Bi2Ti2O7 (Fd-3m): theory against experiment

Band gap. Measurements give 3.0 eV, 2.8 eV (pyrochlore, approximate) and 2.9 eV (powder). Calculations give 3.54 eV with DD-r2SCANH with spin-orbit coupling, 2.60 eV with LDA, 3.79 eV with DD-RSH-CAM with spin-orbit coupling, 3.41 eV with an optimally tuned hybrid with spin-orbit coupling, 2.64 eV with PBEsol, 4.61 eV with PBE0, 4.08 eV with GW (G0W0 from r2SCAN), 3.03 eV with r2SCAN+rVV10, 3.06 eV with r2SCAN, 3.92 eV with HSE06, 3.14 eV with r2SCAN+U, 3.38 eV with HSE06 with spin-orbit coupling, 3.28 eV with mBJ and 3.78 eV with r2SCANh.

Lattice constant a. Measurements give 10.38 Å (295 K, time-of-flight neutron powder diffraction) and 10.379 Å (pyrochlore, neutron diffraction). Calculations give 10.34 Å with r2SCAN.